r²SCAN, of the electrons alone, at long wavelengths gives hexagonal potassium magnesium fluoride (KMg$_2$F$_5$) in #189 a refractive index of 1.375 and a linear birefringence of 0.004.
PBEsol gives LuCd2 in P6/mmm a smallest principal value of the phonon-limited resistivity tensor at room temperature of 12.67 μΩ cm, an electrical resistivity anisotropy ratio (max/min) of 1.39, an electron-phonon resistivity at 77 K in the Ziman approximation of 3.44 μΩ cm, a temperature coefficient of the phonon-limited resistivity at room temperature of 0.34 % per K, an electron mean free time in the Drude model at room temperature of 8.9 fs and a PBEsol plasma energy of 5.94 eV.
r²SCAN+rVV10 predicts that InSiHS in P21/m has an energy separation to the next band at the valence band maximum of 0.02 eV, a minimum energy separation to the next conduction band for states near the CBM of 0.01 eV, a smallest separation ΔE$_{min}$ to the next band for near-edge hole states of 0.00 eV, an energy separation between the CBM and the opposite-spin conduction band edge of 0.00 eV, a magnitude of the exchange splitting of the valence band edge of 0.00 eV and a mean in-plane effective mass of holes m$_h$* of 0.30 m₀.
r²SCAN predicts that Tl2TiO3 in P-1 has a heat of formation of -2.04 eV/atom.
vdW-DF3-opt2 gives orthorhombic PbGe$_2$S$_3$ in #40 a V/N of 22.8 A^3/atom.
r²SCAN+rVV10 predicts that trigonal yttrium scandium telluride (YScTe$_2$) in #164 has a V/N of 27.3 A^3/atom.
r²SCAN gives tetragonal molybdenum iron boride in #127 a theoretical density of 8.50 g/cm3, an E$_{hull}$ (compound itself excluded from the hull) of -31 meV/atom, a cohesive energy E$_c$ of 6.11 eV/atom and a N(E$_F$) of 0.38 per eV per atom. When Mo2FeB2 (P4/mbm) is measured, the density is 8.441 g/cm³.
a calculation of effective masses (r²SCAN on HSE06's structure, without spin-orbit coupling) predicts that orthorhombic Li$_{11}$Hf$_{10}$O$_{12}$N$_9$ in #71 has a magnitude of the exchange splitting of the valence band edge of 0.00 eV and an average effective mass of the heavier carrier (r2SCAN) of 0.56 m₀.
r²SCAN gives tetragonal sodium bismuth fluoride in #123 a theoretical density of 6.01 g/cm3 and a cohesive energy E$_c$ of 3.89 eV/atom.
r²SCAN+rVV10 predicts that Tl2GeI4 in P21212 has a pressure derivative of the average refractive index (dn/dP) of 197.72 10⁻³ per GPa, a largest stress-optical coefficient of 209.16 per TPa, a max. AOFM for longitudinal acoustic waves of 2005 10⁻¹⁵ s³/kg and a max. Brillouin FOM (n⁷p²/ρv) of 7964.2 10⁻⁹ m² s/kg.
r²SCAN+U gives perovskite ferrous titanate a largest atomic magnetic moment of 3.42 μB, a magnetisation μ$_{0M}$ of 0.00 T and an energy gain of the FM state over the most stable alternative spin configuration of -18 meV per magnetic atom. In experiments on FeTiO3 (ilmenite, R-3), the ordered moment is 4 μB (for Fe).
r²SCAN gives monoclinic PtP$_2$I$_2$ in #14 a clamped-ion dielectric permittivity ε(∞) of 7.61.
r²SCAN+rVV10 gives monoclinic Sr$_2$Sb$_2$O$_2$Se$_3$ in #15 a theoretical density of 5.34 g/cm3, an E$_{hull}$ (compound itself excluded from the hull) of -20 meV/atom and a cohesive energy E$_c$ of 4.29 eV/atom.
HSE06 gives hexagonal Cs$_3$Li$_2$GeAs$_3$ in #189 a theoretical minimum direct band gap of 1.65 eV.
r²SCAN gives tetragonal lithium germanide (LiGe) in #107 a theoretical density of 3.89 g/cm3, an E$_{hull}$ (compound itself excluded from the hull) of 193 meV/atom, a cohesive energy E$_c$ of 2.84 eV/atom and a N(E$_F$) of 0.27 per eV per atom. When LiGe (I41/a) is measured, the density is 3.75 g/cm³.
r²SCAN+rVV10 gives monoclinic barium metaniobate in #12 (remark: without LO-TO splitting) an ω$_{max}$(Γ) of 901 cm-1.
r²SCAN gives tetragonal titanium vanadium hydride (TiVH$_3$) in #129 a V/N of 7.4 A^3/atom.
r²SCAN predicts that Sc3Ir2Si3 in Cmcm has a current spin polarisation (positive for majority spin) of 0.0 %, a lowest Drude plasma frequency in any crystal direction of 1.68 eV, a largest principal value of the plasma frequency tensor of 2.89 eV, a resistivity × mean free path (ρλ) of 28.3 10⁻¹⁶ Ω m², a ρ$_{0λ}$ along the optimal transport axis of 18.1 10⁻¹⁶ Ω m² and a ρ$_{0λ}$ along the worst transport axis of 46.2 10⁻¹⁶ Ω m².
r²SCAN+rVV10, from the optical spectrum gives In5Sn3Ta4S8 in P3m1 a Drude plasma energy ħω_p of 4.87 eV.
r²SCAN+rVV10 gives orthorhombic KCaICl$_2$ in #63 an E$_{hull}$ (compound itself excluded from the hull) of 46 meV/atom.
r²SCAN predicts that tetragonal lithium iridium hydride (Li$_2$IrH$_2$) in #139 has a V/N of 9.0 A^3/atom.
HSE06 predicts that β-silicon nitride has a heat of formation of -1.19 eV/atom. Experiment gives it a formation enthalpy of -828 kJ/mol (powder, 298.15 K, fluorine combustion calorimetry).
r²SCAN+rVV10, averaged at 300 K gives rhombohedral barium tin sulfide (BaSn$_3$S$_4$) in #160 a mean hole effective mass m$_h$* of 0.45 m₀.
r²SCAN gives BaMgH4 in Cmcm a clamped-ion dielectric permittivity ε(∞) of 4.18.
r²SCAN predicts that YbMg4S5 in I4/m has a theoretical density of 3.83 g/cm3, an E$_{hull}$ (compound itself excluded from the hull) of 45 meV/atom and a cohesive energy E$_c$ of 4.15 eV/atom.
Boltzmann equation in PET-MAD, on a structure that the potential relaxed and DFT didn't predicts that monoclinic potassium aluminum selenide (KAlSe$_2$) in #15 (temperature: 300) has a relative weight of the Wigner coherence term in κ$_{lat}$ at room temperature (BTE with an ML interatomic potential) of 16 %, a τ$_{4ph}$⁻¹/τ$_{tot}$⁻¹ for heat-carrying phonons at room temperature (machine-learned potential, Boltzmann equation) of 17 % and a thermal-conductivity-weighted median phonon mean free path at room temperature from the BTE with a machine-learning interatomic potential of 3.2 nm.
HSE06 predicts that orthorhombic tin(II) chloride fluoride in #62 has a theoretical minimum direct band gap of 4.18 eV.
r²SCAN gives triclinic zinc orthoborate in #2 a theoretical minimum direct band gap of 3.45 eV.
r²SCAN predicts that tetragonal ordered MgIn$_{0.5}$Ga$_{0.5}$ in #123 has a magnetic moment per atom of 0.00 μ_B/atom.
r²SCAN predicts that orthorhombic calcium bromide in #62 has a theoretical density of 3.95 g/cm3, an E$_{hull}$ (compound itself excluded from the hull) of 76 meV/atom and a cohesive energy E$_c$ of 3.82 eV/atom. In the lab, CaBr2 (Pnnm) shows a cohesive energy of 263.8 kcal/mol (298 K). In the lab, CaBr2 (orthorhombic, Pnnm) shows a density of 3.353 g/cm³ (298 K).
r²SCAN predicts that tetragonal palladium indium silicide (Pd$_5$InSi) in #123 has a V/N of 15.7 A^3/atom.
r²SCAN gives cadmium germanium phosphide chalcopyrite a maximum eigenvalue of the hole effective-mass tensor of 0.47 m₀, an energy separation to the next band at the valence band maximum of 0.23 eV, a minimum energy separation to the next conduction band for states near the CBM of 0.34 eV, a smallest separation ΔE$_{min}$ to the next band for near-edge hole states of 0.16 eV, an energy separation between the CBM and the opposite-spin conduction band edge of 0.00 eV and a magnitude of the exchange splitting of the valence band edge of 0.00 eV.